DFT results

Cs2NaBiCl6 (Fm-3m) by r2SCAN+rVV10 → theoretical band gap 4.18 eV; vs observed: optical gap 3.1 eV (powder, diffuse reflectance)
sphalerite zinc telluride, -1.5% biaxial strain in the (110) plane by PBEsol → conduction-band effective mass 0.09 m₀; vs observed: unstrained ZnTe (F-43m): electron mass 0.13 m_e
zincblende aluminium antimonide, +3% uniaxial strain along [110], other dimensions held by PBEsol → energy relative to the unstrained structure 7.458 meV atom⁻¹, uniaxial tensile stress (negative in compression) 2.758 GPa
Mg1 S1 Se1 Zn1 (Pmm2, #25) by HSE06@PBE → theoretical smallest valence-to-conduction band gap at the same k-point 3.099 eV
Cd4 S1 Te3 (P-43m, #215) by PBE → CdTe–CdS mixing energy (F-43m endmembers as reference) 25.21 meV atom⁻¹
rocksalt magnesium selenide, +3% uniaxial strain along [110], other dimensions held by PBEsol → harmonic mean of the directional hole effective masses 0.326 m₀, energy relative to the unstrained structure 6.426 meV atom⁻¹, uniaxial tensile stress (negative in compression) 3.304 GPa
AlB2 (aluminium diboride) (P6/mmm, #191) by PBEsol → K_0 190 GPa; vs observed: bulk modulus 170 GPa
anatase titanium(IV) oxide, +3% biaxial strain in the (110) plane by PET-MAD-S 1.6 (machine-learned potential) → energy relative to the unstrained structure 13.00 meV atom⁻¹, mean in-plane stress (negative in compression) 6.100 GPa
Au1 Be1 (Pm-3m, #221) by PET-OMAD-S (machine-learned potential) → K_0 153 GPa
BP (boron monophosphide) (P63/mmc, #194) by GFN1-xTB (tight binding) (remark: doubtful: it relaxed to a cell whose proportions differ from the given one's by over 8%) → electronic DOS in a window of about ±0.2 eV centered on the Fermi energy 0.459 states/eV per atom, mean Fermi velocity ⟨v_F⟩ 8.667 10⁵ m/s, E − E_ZB 1081 meV atom⁻¹
Mo1 S4 Sr1 (I41/a, #88) by PBEsol → c13 29.52 GPa, c33 50.23 GPa, c44 12.31 GPa, Poisson's ratio (Voigt–Reuss–Hill average) 0.375, v_L (polycrystal) 3.890 km s⁻¹, shear sound speed (polycrystalline) 1.738 km s⁻¹
Hf1 Pt1 Si1 (F-43m, #216), +2.4% biaxial strain in the (001) plane, other dimensions held by GLLB-SC (remark: doubtful) → conduction-band effective mass 0.94 m₀
B2 ScRu (Pm-3m) by PBEsol → volume 15.9 Å3/atom; vs observed: volume 16.43 Å³/atom (diffraction)
rocksalt sodium iodide by r2SCAN+D4 → volume 32.9 Å3/atom; vs observed: volume 33.90 Å³/atom (diffraction)
Cu1 Ir3 (P-6m2, #187) by PBEsol (remark: without LO-TO splitting) → highest phonon wavenumber at q = 0 (without LO–TO splitting) 245 cm^-1
L12 Pt3Sn (Pm-3m, #221), at 8 GPa by PBEsol → lattice parameter a 3.964 Å, D_calc 18.77 g/cm3, mean nearest-neighbour (NN) spacing 2.803 Å, shortest Sn–neighbor distance in the first coordination shell 2.803 Å, maximum distance from Sn to its first-shell neighbors 2.803 Å, dilatation ΔV/V -3.148 %; vs observed: Pt3Sn (Cu3Au type (L1_2), Pm-3m) at ambient pressure: a = 3.998 Å (from Sn-rich two-phase alloys, X-ray diffraction)